Formula, Space group, Case, Theory, Remark, Result, measured
alpha-cesium tin triiodide, -, "ε_[001] = +2%, uniaxial", HSE, -, calculated smallest direct gap 0.817 eV, -
GeSiO4, C2, "+1.6% biaxial strain in the (001) plane, other dimensions held", GGA-PBE, doubtful, hole mass (harmonic mean over directions) 3.328 m_e, -
monoclinic GeSi2N4, Pm, ε_biax = -1.5% in the (100) plane, GGA-PBE, -, "energy relative to the unstrained cell 6.573 meV/atom; mean in-plane stress, positive in tension -6.272 GPa", -
InGaAsBi, Pmm2, on the lattice of InGaAsSb, DFT-LDA, -, calculated band gap 0.0 eV, -
Ba2SnTiO6, Fm-3m, -2% biaxial strain in the (001) plane, GGA-PBE, -, volume 13 Å³/atom, -
rhombohedral AlInC3N6, R3c, -, DFT-LDA, doubtful: it includes the strain energy of another functional's geometry, formation energy -0.4 eV/atom, -
rhombohedral RuIr, R-3m, -, DFT-LDA, -, density of states within about 0.2 eV of the Fermi level 0.892 states/eV per atom; mean Fermi velocity 7.070 10⁵ m/s, -
monoclinic Na2CdSnSe4, C2/m, ε_biax = -1.5% in the (010) plane, GGA-PBEsol, -, lattice constant a 13.84 Å; lattice constant b 4.008 Å; lattice constant c 6.807 Å; density 5.296 g/cm³; mean distance to the nearest neighbour 2.759 Å; shortest distance from Se to its first shell of neighbours 2.651 Å, -
hexagonal close-packed zinc, -, "ε_[0001] = -2%, uniaxial", r²SCAN, -, "density of states within about 0.2 eV of the Fermi level 0.168 states/eV per atom; mean Fermi velocity 15.21 10⁵ m/s; uniaxial stress, positive in tension -2.394 GPa", -
hexagonal VN (vanadium mononitride), P6_3/mmc, ε_biax = +0.5% in the (0001) plane, GFN1-xTB (tight binding), -, lowest optical phonon at the zone centre (negative if imaginary) 189.2 cm⁻¹, -
cubic caesium antimonide, Fm-3m, "ε_[110] = -3%, uniaxial", PBE+rVV10L, doubtful, hole mass (harmonic mean over directions) 0.663 m_e, -
WMoSe4, -, "2D slab, -1% in-plane biaxial strain", GGA-PBE, -, electron affinity 3.7 eV, -
rhombohedral KLiO8I2, R-3m, external pressure of 7.5 GPa, GGA-PBEsol, -, volume 13 Å³/atom, -
tetragonal Cu2Sb (dicopper antimonide), P4/nmm, -, r²SCAN, -, volume 16 Å³/atom, volume 16.28 Å³/atom (diffraction)
cubic cuprous telluride, -, -, PET-OMat-S (machine-learned potential), -, formation energy 0.1 eV/atom, Cu2Te (phase not stated): formation enthalpy -10 kcal/mol (298 K)
ZrTiN2, Cmmm, +1% biaxial strain in the (010) plane, r²SCAN, -, "density of states within about 0.4 eV of the Fermi level 0.392 states/eV per atom; energy relative to the unstrained cell 3.307 meV/atom; mean in-plane stress, positive in tension 5.105 GPa", -